Simulation summary

CdBiS2Cl in Pnma by PBEsol => ΔHf -0.69 eV per atom
BiSbSTe₂ in R3m, two-dimensional (2D) nanosheet, layer count 1 by PBE+D3(BJ) => ΔHf -0.19 eV per atom
ThFe2CSi in Cmcm by PBEsol => ΔHf -0.58 eV per atom
CaMgH₄ in P2₁/m by PBEsol (remark: doubtful: it includes the strain energy of another functional's geometry) => ΔHf -0.40 eV per atom
BiAsSb₂Se₃Te₃ in Pm by r2SCAN+rVV10 (remark: doubtful: it includes the strain energy of another functional's geometry) => ΔHf -0.20 eV per atom
Co₃Cu₂ in P3̄m1 by PBEsol => ΔHf 0.03 eV per atom
HfPtGe2 in Pmn21 by PBE => ΔHf -0.50 eV per atom
Nb2As3P in Cm by r2SCAN+D3(BJ) => ΔHf -0.67 eV per atom
Pb₄SnSe₄Te in R3m by PBEsol => ΔHf -0.49 eV per atom
AuIn₂Sn₂ in Fmm2 by PBE (remark: doubtful: it includes the strain energy of another functional's geometry) => ΔHf 0.02 eV per atom
ordered Zr₀.₅Ti₀.₅O₂ in I4₁/a by SevenNet-l3i5 (machine-learned potential) => ΔHf -3.17 eV per atom; vs measured: ZrTiO4 (alloy, Pbcn): formation enthalpy -2024 kJ/mol (298.15 K, oxide-melt solution calorimetry)
Ba₃W₂O₉ in R3̄c by LDA => ΔHf -3.02 eV per atom
AlInB₁₀As₁₂ in Cm by r²SCAN (remark: doubtful: it includes the strain energy of another functional's geometry) => ΔHf 0.02 eV per atom
HfZrMo₂W₂ in Imm2 by PBE => ΔHf -0.15 eV per atom
Mg₆SiSnGe in Imm2 by MS2 (remark: doubtful: it includes the strain energy of another functional's geometry) => ΔHf -0.19 eV per atom
ordered PtGe₀.₅Si₀.₅ in Pmc2₁ by LDA (remark: doubtful: it includes the strain energy of another functional's geometry) => ΔHf -0.57 eV per atom
SrPbTi₂O₆ in I4̄2m by r²SCAN => ΔHf -3.03 eV per atom
Ni2In3 in P-3m1 by PBE => ΔHf -0.17 eV per atom; vs measured: formation enthalpy -104 kJ/mol (at 298 K)
PtCu6 in C2/m by PET-OMAD-S (machine-learned potential) => ΔHf -0.06 eV per atom
Cs₅Sr₂BiSb₂ in I4mm by PET-OMAD-S (machine-learned potential) => ΔHf -0.59 eV per atom
CdSn3O4 in Amm2 by MACE-MPA-0 (machine-learned potential) (remark: doubtful: it includes the strain energy of another functional's geometry) => ΔHf -1.28 eV per atom
PbSnSeS2, sheet by SevenNet-0 (machine-learned potential) (remark: doubtful: it includes the strain energy of another functional's geometry) => ΔHf -0.37 eV per atom
LaAlH₆ in R3̄m by PBEsol => ΔHf -0.39 eV per atom
CuPt-ordered In₀.₅Ga₀.₅Sb by vdW-DF-cx (remark: doubtful: it includes the strain energy of another functional's geometry) => ΔHf -0.07 eV per atom
NaLaZnCd3P4 in Pm by LDA (remark: doubtful: it includes the strain energy of another functional's geometry) => ΔHf -0.48 eV per atom
NaMo3Se3 in P63/m by PW91 (remark: doubtful: it includes the strain energy of another functional's geometry) => ΔHf -0.64 eV per atom
CsTlTiF₆ in P3m1 by SCAN (remark: doubtful: it includes the strain energy of another functional's geometry) => ΔHf -3.26 eV per atom
tungsten(IV) sulfide in P6₃/mmc by rev-vdW-DF2 (remark: doubtful: it includes the strain energy of another functional's geometry) => ΔHf -1.01 eV per atom; vs measured: formation enthalpy -259.41 kJ/mol (298 K)
HfZrS₃Se in Pm, two-dimensional (2D) nanosheet, layer count 1 by PBE+D3(BJ) => ΔHf -1.49 eV per atom
B₂CTe in R3m by optB86b-vdW (remark: doubtful: it includes the strain energy of another functional's geometry) => ΔHf 0.73 eV per atom
Hf2SnS6 in C2/m, sheet, 1 layer by LDA (remark: doubtful: it includes the strain energy of another functional's geometry) => ΔHf -1.23 eV per atom
GaAl₅As₆ in C2/m by PBE => ΔHf -0.20 eV per atom